Simulation summary

G0W0 from r²SCAN, plus r²SCAN's shift by spin-orbit coupling run on CsTa₃O₁₂Se₂ (space group P-3m1, trigonal), r2SCAN-optimized structure finished: computed band gap = 4.65 eV
HSE run on K3NaSn3Se8 (space group P4/nbm) finished: volume = 31.8 Å³/atom
r²SCAN run on HfGeO4 (space group I41/a) finished: elastic constant C66 = 112 GPa
r²SCAN run on Li₂B₄O₇ (space group I4₁cd, tetragonal) finished: bulk modulus = 42 GPa
BLYP run on alpha-B₆O finished: elastic constant C33 = 447 GPa, elastic constant C44 = 181 GPa, elastic constant C66 = 234 GPa
HLE17 run on ScGdO₃ (space group Pnma, orthorhombic), r2SCAN-optimized structure finished: computed band gap = 2.31 eV
GGA-PBE run on B2 AlSc finished: lattice constant a = 3.379 Å; vs expt.: a = 3.45 Å (CsCl type, 298 K)
PBE+D3 run on tetragonal perovskite TiPbO₃ finished: lattice constant a = 3.866 Å, lattice constant c = 4.372 Å; vs expt.: a = 3.905, c = 4.152 Å (tetragonal, 298 K)
r²SCAN+D4 run on zircon-type VYbO₄ finished: lattice constant a = 7.023 Å, lattice constant c = 6.226 Å; vs expt.: a = 7.043, c = 6.247 Å (powder)
revPBE run on epsilon-SnCu₃ (space group Cmcm, orthorhombic) finished: formation energy = 0.02 eV/atom; vs expt.: SnCu3 (ε): formation enthalpy -30 kJ/mol
vdW-DF-cx run on AgIO₃ (space group Pca2₁, orthorhombic) finished: formation energy = -0.33 eV/atom; vs expt.: formation enthalpy -171.1 kJ/mol (298 K)
r²SCAN+D4 run on rutile-type MnF₂ (remark: the highest polar mode's) finished: TO phonon at Γ = 369 cm⁻¹